Computed values

Ge4S2SeTe, neutral Ge vacancy (next to 2 S and 1 Te) in a sheet, 32-atom cell / r2SCAN+rVV10 / computed widest gap near the Fermi level: 0.953 eV / computed gap between filled and empty levels: 0.000 eV
C1 Cr2 Mo2 N3 (P3m1, No. 156) / DFT-LDA / density of states within about 0.4 eV of the Fermi level: 0.511 states/eV per atom
ordered Zr0.25Ti0.75O2 (Cmmm, No. 65), neutral titanium monovacancy (site 2 of 2), simulation box of 24 atoms / DFT (PBEsol) / mean outward shift of the defect site's first shell of neighbours: 0.201 Å / largest shift of a host atom: 0.333 Å
rock-salt scandium arsenide (Fm-3m, No. 225), neutral arsenic monovacancy, simulation box of 32 atoms / DFT (PBEsol) / mean outward shift of the defect site's first shell of neighbours: 0.057 Å / largest shift of a host atom: 0.057 Å
Hf2SSe2Te (P3m1), neutral Hf interstitial, under +1.2% of biaxial strain in the (0001) plane (on the ordered crystal's own axes), 24-atom cell, from the pure elements / LAK (remark: doubtful: it includes the strain energy of another functional's geometry) / formation energy: -0.03 eV
(10-10) wurtzite zinc telluride surface, 3.7 Å slab / PBE0@PBE / computed smallest direct gap: 3.786 eV [experiment: ZnTe (P63mc): band gap 2.3 eV (nanostructure, micro-photoluminescence of single nanowires at room temperature)]
Cu2O (Pn-3m), (111) surface, 4.9 Å film / PBEsol+U / electron affinity: 4.57 eV [experiment: Cu2O (cuprite, Pn-3m): electron affinity 3.1 eV (300 K, approximate value)]
S4 Se5 (P1, No. 1) / PBE+D3 (remark: doubtful) / hole mass (harmonic mean over directions): 0.387 m_e
Se (P3121), neutral Se vacancy, under -0.8% of biaxial strain in the (0001) plane, 27-atom cell / DFT (PBE) / mean outward shift of the defect site's first shell of neighbours: -0.049 Å / largest shift of a host atom: 0.120 Å
lead hafnium sulfide (PbHfS3) (Pnma, No. 62), (010) face, 7.6 Å slab / HSE06 hybrid DFT / computed band gap: 2.72 eV
NbS2 (P63/mmc), sheet, 5 layers / DFT-LDA / density of states within about 0.2 eV of the Fermi level: 0.854 states/eV per atom
HfZrTiGeO8 (I-4) / DFT (PBEsol) / hole mass (harmonic mean over directions): 1.998 m_e
(11-20) silicon carbide surface (P6_3/mmc, No. 194), 7.1 Å slab / revPBE / computed band gap: 0.00 eV [experiment: bulk SiC (2H, P63mc): band gap 3.3 eV]
β-brass (CuZn) (Pm-3m, No. 221) / MACE-MPA-0 (machine-learned potential) / volume: 13.0 Å³ per atom [experiment: volume 12.77 Å³/atom (diffraction)]
C3 Si5 (P-43m, No. 215), neutral carbon-on-silicon antisite (next to 4 Si), Si-rich limit, 32-atom supercell / r2SCAN meta-GGA / formation energy: -3.37 eV
(11-20) C2 Hf1 Si1 surface (P3m1, No. 156), 6.7 Å slab / r2SCAN meta-GGA / surface energy: 1.59 J/m²